Simulation summary

crystal, space group, system, theory, remark, result, observed
8H-SiC, P63mc, "+1% uniaxial strain along [1-100], other dimensions held", GFN1-xTB (tight binding), -, computed band gap 2.14 eV, "unstrained SiC (8H, P63mc): band gap = 2.86 eV (indirect, exciton gap)"
hcp Y, No. 194, under biaxial strain of +2.4% in the (0001) plane, PBEsol, -, εzz (z normal to the (0001) plane) -1.328 %, -
delafossite PrCuO₂, -, -, PBE, -, average volume per atom 17.4 Å3/atom, volume = 17.34 Å³/atom (diffraction)
PbZn5STe5, P3m1, -, rev-vdW-DF2, doubtful: it includes the strain energy of another functional's geometry, ΔEf -0.39 eV per atom, -
ordered Zr₀.₅Ti₀.₅O₂, No. 11, under 2.5 GPa, PBE, -, maximum distance from O to its first-shell neighbors 2.143 Å; volumetric strain -1.883 %, -
LuInGa₂O₆, No. 164, -, PBEsol, -, isotropic shear modulus μ (Hill approximation) 77.64 GPa; isotropic Young's modulus in the Voigt–Reuss–Hill (VRH) scheme 204.3 GPa; elastic modulus C11 273.2 GPa; elastic modulus C12 138.6 GPa; elastic modulus C13 142.7 GPa; elastic modulus C33 269.4 GPa, -
ordered W₀.₇₅Mo₀.₂₅Se₂, No. 25, [010] axis strained uniaxially by -3%, PBE+D3(BJ), -, average volume per atom 19.3 Å3/atom, -
ZrPCl, No. 156, under biaxial strain of +2.4% in the (0001) plane, PBE+D3(BJ), -, energy relative to the unstrained structure 8.757 meV/atom; ⟨σ∥⟩ (tension positive) 2.744 GPa, -